Calculated properties

DFT (PBE) run on LiBi (P4/mmm), at 4 GPa finished: computed band gap = 0.0 eV; vs measured: LiBi (α, L1_0, P4/mmm) at ambient pressure: band gap 0 eV (a metal, no gap)
DFT (PBEsol) run on AuGaSeTe (P4mm) finished: lowest optical phonon at the zone centre (negative if imaginary) = 16.16 cm⁻¹
PBE+D3(BJ) run on AlB₂N₃ (P6̄m2) (remark: doubtful) finished: lattice constant c = 20.08 Å
Stillinger-Weber (force field) run on ordered Cd₀.₅Zn₀.₅S (P4̄m2), fixed CdZnSe₂ cell finished: shear modulus (Hill average) = 36.21 GPa, Young's modulus (Hill average) = 88.32 GPa, elastic constant C11 = 106.9 GPa, elastic constant C12 = 20.16 GPa, elastic constant C13 = 32.42 GPa, elastic constant C33 = 88.45 GPa
DFT (PBE) run on AuCr₂FeO₄ (C2/m) finished: volume = 12 Å³/atom
DFT (PBEsol) run on NaNbCl₆, nanosheet finished: ionization energy = 7.7 eV
DFT (r2SCAN) run on Hg3SSe2 (I-4m2) finished: bulk modulus = 52 GPa
RPBE run on NaRuO2 (R-3m), -1.5% uniaxial strain along [0001] finished: largest spin moment on one atom = 0.832 μB
DFT (r2SCAN) run on ordered MoS₁.₅Te₀.₅ (P3m1) finished: computed band gap = 0.0 eV
Stillinger-Weber (force field) run on ordered ZnS₀.₂Te₀.₈ (R3m) finished: volume = 27 Å³/atom
DFT (PBE) run on ScNbO₄ (Cmmm), shear strain of +2.4% between the [100] and [001] directions finished: computed smallest direct gap = 2.153 eV; vs measured: ScNbO4 (P2/c): optical gap 4.8 eV (from a fit with excitons, not a Tauc plot, at room temperature, by diffuse reflectance, on a powder)
DFT (PBE) run on MnBr₂ (C2/m), shear strain of +4.5% between the [010] and [001] directions finished: net magnetic moment = 0.0 μB/atom